DFT results

the cesium nickel oxide Cs3NiO4 (No. 121) was studied in r2SCAN+U, where its calculated band gap equals 0.63 eV. Within GW (G0W0@r2SCAN), the lutetium hafnium tantalum oxide LuHfTaO6 (No. 9) is found to have a calculated band gap of 5.79 eV. Within DFT-HSE06, the potassium thorium iodide K2ThI6 (No. 162) is found to have a calculated band gap of 4.26 eV. H2B4O7 (No. 4) was studied in DFT-r2SCAN, where its calculated band gap equals 7.80 eV. FeZrF6 (Fm-3m) was studied in DFT-HSE06, where its calculated band gap equals 3.30 eV. the lithium titanium oxide Li4TiO4 (No. 23) was studied in r2SCANh, where its calculated band gap equals 6.28 eV. the cesium manganese oxide CsMnO2 (No. 62) was studied in DFT-HSE06, where its calculated band gap equals 0.30 eV. Within DFT-HSE06, Tl3Zn2F7 (Cmmm) is found to have a calculated band gap of 4.49 eV. Within DFT-r2SCAN, the Na-Li-Pt compound Na2LiPt3 (No. 194) is found to have a calculated band gap of 0.00 eV. Rh4AsTe7 (No. 146) was studied in optB86b-vdW, where its calculated band gap equals 0.00 eV. phase III KNO3 was studied in DFT-r2SCAN, where its calculated band gap equals 3.62 eV. the sodium aluminum telluride NaAl3Te5 (No. 1) was studied in HSEsol, where its calculated band gap equals 2.62 eV. Within DFT-HSE06, Bi2YO4Cl (No. 123) is found to have a calculated band gap of 2.43 eV. As measured, Bi2YO4Cl (P4/mmm) has a band gap of 2.5 eV (powder, diffuse reflectance). Within DFT-HSE06, CrAsO4 (No. 109) is found to have a calculated band gap of 2.23 eV. Within DFT-HSE06, Ni5V2O10F2 (C2) is found to have a calculated band gap of 1.98 eV. Within r2SCAN+rVV10, CdPoO3 (No. 198) is found to have a calculated band gap of 3.02 eV. the strontium nickel ruthenium arsenide SrNiRuAs2 (No. 129) was studied in DFT-r2SCAN, where its calculated band gap equals 0.00 eV. Within r2SCAN+rVV10, CrIBr2 (P1) is found to have a calculated band gap of 1.61 eV. Within DFT-r2SCAN, the rhodium selenide Rh3Se4 (No. 12) is found to have a calculated band gap of 0.00 eV. Within GW (G0W0@HSE06), the cesium lead fluoride Cs3Pb2F9 (No. 160) is found to have a calculated band gap of 4.92 eV. Within DFT-r2SCAN, double perovskite NbGdBa2O6 (No. 87) is found to have a calculated band gap of 3.41 eV. the rubidium telluride Rb2Te3 (No. 71) was studied in DFT-HSE06, where its calculated band gap equals 1.25 eV. Within DFT-HSE06, LaWN3 (Cmcm) is found to have a calculated band gap of 2.33 eV. In the lab, LaWN3 (R3c) shows a band gap of 1.2 eV (powder). H2SiO2 (No. 92) was studied in evGW0, where its calculated band gap equals 11.49 eV.